r²SCAN+rVV10 predicts that C16H12N2S3 in P-1 has a volume per atom of 11 A^3/atom.
r²SCAN+U+rVV10 gives monoclinic HgNiCl5 in #15 a volume per atom of 23 A^3/atom.
r²SCAN+rVV10 gives CsRb3Br4 in Cmmm a volume per atom of 42 A^3/atom.
DFT (r2SCAN) gives Nb2Fe3Ni in R-3m a volume per atom of 13 A^3/atom.
r²SCAN+rVV10 gives monoclinic GdAg3Br6 in #5 a volume per atom of 28 A^3/atom.
DFT (r2SCAN) predicts that tetragonal LaYCo2Si2 in #99 has a volume per atom of 19 A^3/atom.
DFT (r2SCAN) gives Sc12IrIn3 in P4/mmm a volume per atom of 22 A^3/atom.
DFT (r2SCAN) gives orthorhombic Li2CuBr2Cl in #36 a volume per atom of 23 A^3/atom.
DFT (r2SCAN) predicts that monoclinic CuMgV2O7 in #13 has a volume per atom of 12 A^3/atom.
DFT (r2SCAN) predicts that tetragonal EuAu5Ga in #119 has a volume per atom of 20 A^3/atom.
r²SCAN+rVV10 predicts that CsKSiSeS2 in C2/m has a volume per atom of 31 A^3/atom.
DFT (r2SCAN) gives trigonal LaCeO2S in #156 a volume per atom of 19 A^3/atom.
DFT (r2SCAN) predicts that orthorhombic ThCu6 in #62 has a volume per atom of 15 A^3/atom. Experimentally, it has a volume of 14.87 Å³/atom (diffraction).
DFT (r2SCAN) predicts that KIr2O6 in P-31m has a volume per atom of 15 A^3/atom.
DFT (r2SCAN) predicts that rhombohedral Na4TbY3S8 in #166 has a volume per atom of 23 A^3/atom.
r²SCAN+rVV10 gives Rb2SeS in Cmcm a volume per atom of 34 A^3/atom.
DFT (r2SCAN) predicts that CrPd8Pt2 in C2/m has a volume per atom of 15 A^3/atom.
r²SCAN+U+rVV10 gives monoclinic CoVI6 in #12 a volume per atom of 34 A^3/atom.
DFT (r2SCAN) predicts that monoclinic Na2SnS2F2 in #12 has a volume per atom of 18 A^3/atom.
DFT (r2SCAN) predicts that hexagonal Eu3MnAlS7 in #173 has a volume per atom of 23 A^3/atom.
DFT (r2SCAN) gives tetragonal Fe3Co4Zn in #123 a volume per atom of 11 A^3/atom.
DFT (r2SCAN) gives rhombohedral Mn5Co2 in #166 a volume per atom of 13 A^3/atom.
DFT (r2SCAN) predicts that cubic ZrRhPtIn in #216 has a volume per atom of 18 A^3/atom.
DFT (r2SCAN) gives K7(P6O18)(NO3)·H2O in P1 a volume per atom of 15 A^3/atom. As measured, it has a volume of 14.69 Å³/atom (diffraction).